First-principles data

AuGdSi [P6$_{3}$/mmc, No. 194]
functional: DFT-PBE
computed bandgap energy: 0.00 eV

K3CrI3Cl2 [C2/c]
functional: r2SCAN+U+rVV10
remark: the magnetic order is undecided
maximum magnetic moment on an individual atom: 3.73 μ_B
magnetisation μ$_{0M}$: 0.15 T
magnetic energy difference ΔE = E$_{other}$ − E$_{FM}$ (lowest-energy other order): 0.0 meV per magnetic atom

OsTc$_{3}$ [P6$_{3}$/mmc, No. 194]
functional: DFT-r2SCAN
computed bandgap energy: 0.00 eV

Mn$_{2}$La$_{2}$O$_{7}$ [Cmc2$_{1}$, No. 36]
functional: DFT-r2SCAN
remark: the magnetic order is undecided
maximum magnetic moment on an individual atom: 2.36 μ_B
magnetisation μ$_{0M}$: 0.00 T
magnetic energy difference ΔE = E$_{other}$ − E$_{FM}$ (lowest-energy other order): -16 meV per magnetic atom

Ni(CN)2 [Fmm2]
functional: DFT-r2SCAN
volumetric mass density: 2.26 g/cm^3
signed distance to the hull of all other phases (positive above): 299 meV/atom
atomisation energy per atom: 5.60 eV atom⁻¹
experiment: Ni(CN)2 (tetragonal): density = 2.393 g/cm³

Be$_{2}$CrTi [P4/mmm, No. 123]
functional: DFT-r2SCAN
bulk modulus K: 115 GPa

IrBiS [P2$_{1}$3, No. 198]
functional: DFT-HSE06
computed bandgap energy: 1.43 eV

BeBaO$_{2}$ [Fd$\bar{3}$m, No. 227]
functional: DFT-HSE06
net magnetic moment μ: 0.00 μB/atom

CuCr$_{2}$H$_{2}$ [I4/mmm, No. 139]
functional: DFT-PBEsol
E$_{f}$: 0.09 eV atom⁻¹

KNa2Sb [Fm-3m]
functional: AFQMC on the volume (with the RPA's size correction and r2SCAN+rVV10's curve)
V$_{AFQMC}$: 28.40 Å³ per atom
AFQMC bulk modulus: 22 GPa

Fe$_{4}$CrTi$_{3}$ [Im$\bar{3}$m, No. 229]
functional: DFT-PBEsol
computed bandgap energy: 0.00 eV

TaPaRb$_{2}$Se$_{6}$ [P6$_{3}$mc, No. 186]
functional: DFT-r2SCAN
net magnetic moment μ: 0.00 μB/atom

Dy$_{4}$Ba$_{3}$O$_{9}$ [R32, No. 155]
functional: DFT-HSE06
mean atomic volume: 17.0 Å³ per atom
experiment: Dy4Ba3O9 (R3): volume = 17.13 Å³/atom (diffraction)

MgNa$_{2}$C$_{4}$ [P4$_{2}$/nmc, No. 137]
functional: DFT-r2SCAN
computed bandgap energy: 4.62 eV

Ni$_{2}$MnMgSi$_{2}$ [P2$_{1}$/m, No. 11]
functional: DFT-r2SCAN
ferromagnetic stabilization energy at fixed geometry: -71.2 meV per magnetic atom
Δ(E$_{AFM}$ − E$_{FM}$) per +1% volumetric strain: -0.44 meV per magnetic atom
volume expansion with ferromagnetically aligned spins relative to antiferromagnetically aligned spins: -0.07 %
moment magnitude with parallel spin alignment relative to that with antiparallel alignment: 0.96

vanadium dioxide (VO$_{2}$) [Pca2$_{1}$, No. 29], u: 7.5, double counting: following, kelvin: 600
functional: PBEsol+DMFT at 600 K with U = 7.5 eV, paramagnetic
charge gap of the paramagnetic DMFT solution: 0.0 eV
largest long-lived local moment along one axis in paramagnetic DMFT: 0.9 μ_B
largest instantaneous local magnetic moment along one axis from DMFT: 1.56 μ_B
experiment: VO2 (P21/c): band gap = 0.7 eV (300 K)

CrFeO$_{3}$ [Pnma, No. 62]
functional: DFT-r2SCAN
net magnetic moment μ: 0.00 μB/atom

SnBiI$_{2}$ [R$\bar{3}$m, No. 166]
functional: r2SCAN+rVV10
computed bandgap energy: 0.48 eV

antiperovskite CuNi$_{3}$N
functional: DFT-r2SCAN
volumetric mass density: 8.30 g/cm^3
signed distance to the hull of all other phases (positive above): -16 meV/atom
atomisation energy per atom: 4.55 eV atom⁻¹
D(E$_{F}$): 0.65 per eV per atom

PHCl$_{2}$ [P$\bar{1}$, No. 2]
functional: r2SCAN+D4
mean atomic volume: 22.1 Å³ per atom

CoZnCa$_{3}$O$_{6}$ [R$\bar{3}$c, No. 167]
functional: r2SCAN+U
net magnetic moment μ: 0.00 μB/atom

MnHfSi [Pnma, No. 62]
functional: DFT-r2SCAN
r²SCAN-calculated μ_0M_s: 0.00 T

Tl2PtS2 [Pnma]
functional: r2SCAN+rVV10
net magnetic moment μ: 0.00 μB/atom

BaN$_{3}$Cl [P2$_{1}$/m, No. 11]
functional: DFT-r2SCAN
volumetric mass density: 3.67 g/cm^3
signed distance to the hull of all other phases (positive above): 15 meV/atom
atomisation energy per atom: 4.62 eV atom⁻¹